Calculations on Mn3N (space group P6322, no. 182) with PBEsol+DMFT yield a largest persistent d-electron local moment in the paramagnet of 1.208 Bohr magnetons, a largest instantaneous d-shell moment m_inst of 2.338 Bohr magnetons and a quasiparticle mass enhancement of 2.758.
Calculations on Cu2Ge2PBi3 (space group C2, no. 5) with DFT (PBEsol) yield a computed energy gap of 0.00 eV.
With DFT (PBEsol), we obtain for Pt3Fe (space group Cmcm, no. 63) (remark: not the ground state) a density of electronic states g(E) within roughly 0.4 eV on either side of the Fermi level of 1.079 states/eV per atom and a largest atomic spin magnetic moment of 3.166 Bohr magnetons. In experiments on Pt3Fe (Cu3Au type, Pm-3m), the ordered moment is 3.3 μB (for Fe, atomically ordered, neutron diffraction).
Calculations on Zn3PbSSe3 (space group Pmm2, no. 25) with HSE06 hybrid DFT yield a computed direct band gap of 2.260 eV and a harmonic mean of the directional hole effective masses of 0.641 m₀.
With EAM (force field), we obtain for PdNi5 (space group P4/mmm, no. 123) a VRH shear modulus G of 67.93 GPa, an E_Hill of 178.8 GPa, a C11 of 282.1 GPa, a C12 of 78.78 GPa, a C13 of 135.8 GPa and a C33 of 196.5 GPa.
With DFT (PBEsol), we obtain for YScCTe (space group P63mc) a computed energy gap of 0.00 eV.
With HSE06+D3, we obtain for C14H12Cl6Si2 (space group P-1, no. 2) an a-axis lattice constant of 6.438 angstrom, a cell parameter along the b axis of 8.639 angstrom, a unit-cell edge length c of 9.500 angstrom, a theoretical density of 1.610 g/cm^3, a ⟨dNN⟩ of 1.318 angstrom and a shortest C–neighbor distance in the first coordination shell of 1.082 angstrom.
With vdW-DF3-opt1, we obtain for Ta3WTi2C6 (space group P-3m1) an enthalpy of formation of -0.70 eV atom⁻¹.
With DFT (PBEsol), we obtain for IrRu5MoW (space group P1, no. 1) a density of electronic states g(E) within roughly 0.4 eV on either side of the Fermi level of 0.843 states/eV per atom and a relative energy E_rel (reference: Amm2 ordering) of 0.565 meV atom⁻¹.
Calculations on iron(II) sulfide (space group P-6m2, no. 187) (with the lattice vectors of TiS) with MS-PBEl yield a net spin moment of 1.87 Bohr magnetons per atom.
With HSEsol, we obtain for Heusler TiFe2Sn (space group Fm-3m) a mean atomic volume of 12.9 Å^3/atom. As measured, TiFe2Sn (Fm-3m) has a volume of 14.01 Å³/atom (diffraction).
Calculations on MgB4 (space group Pnma) (+1.2% biaxial strain in the (001) plane) with HSE06 hybrid DFT yield a computed direct band gap of 1.035 eV, a harmonic mean of the directional hole effective masses of 0.236 m₀, an E(ε) − E(0) of 2.459 meV atom⁻¹ and a mean biaxial stress (tension positive) of 3.767 GPa.
With DFT (PBEsol), we obtain for Co2Fe3Ti2 (space group Cm, no. 8) (remark: doubtful) a net spin moment of 1.09 Bohr magnetons per atom.
With MACE-MPA-0 (machine-learned potential), we obtain for Cd5Zn2Se3Te4 (space group R3m) a VRH shear modulus G of 14.52 GPa, an E_Hill of 38.80 GPa, a C11 of 62.59 GPa, a C12 of 29.14 GPa, a C13 of 25.04 GPa and a C33 of 71.34 GPa.
With r2SCAN meta-GGA, we obtain for In2Se5 (space group Cc, no. 9) an electron effective mass m* of 0.31 m₀.
Calculations on NiCo2Ge (space group P4/mmm, no. 123) with DFT (PBEsol) (remark: doubtful: it relaxed to a cell whose proportions differ from the given one's by over 8%) yield a density of electronic states g(E) within roughly 0.2 eV on either side of the Fermi level of 1.376 states/eV per atom, an average vF of 1.431 10⁵ m/s, a spin polarization near EF of -57.02 %, a VRH shear modulus G of 96.24 GPa, an E_Hill of 252.0 GPa and a C11 of 320.5 GPa.
Calculations on Au5Fe2Si (space group Pbam, no. 55) with DFT-LDA (remark: not the ground state) yield a density of electronic states g(E) within roughly 0.4 eV on either side of the Fermi level of 0.979 states/eV per atom, a spin polarization near EF of -69.01 % and a largest atomic spin magnetic moment of 3.008 Bohr magnetons.
With r2SCAN meta-GGA, we obtain for Bi2In2Au5Co (space group P3m1, no. 156) (at 1 GPa) a ΔV/V0 of -1.194 %.
Calculations on In2CoSc3 (space group P4/mmm, no. 123) (at 15 GPa) with DFT (PBEsol) yield a ΔV/V0 of -12.29 %.
With HSE06 hybrid DFT, we obtain for platinum disulfide (space group Pnnm, no. 58) a computed energy gap of 0.00 eV. In experiments on PtS2 (P-3m1), the band gap is 0.95 eV (layer-type structure).
Calculations on ZnCuRbS2 (space group Cmme, no. 67) with r2SCAN meta-GGA yield an enthalpy of formation of -0.93 eV atom⁻¹.
With GLLB-SC, we obtain for TaBiBa2O6 (space group C2/m, no. 12) an electron effective mass m* of 0.59 m₀.
Calculations on tetragonal zircon BVO (+2.25% uniaxial deformation along [001]) with DFT (PBEsol) yield a mean atomic volume of 14.3 Å^3/atom. In experiments on unstrained BiVO4 (I41/amd), the volume is 14.63 Å³/atom (diffraction).
With r²SCAN+rVV10, we obtain for Zr2Hf2S7Se (space group P3m1, no. 156) a median of the optical transition energies of 4.438 eV.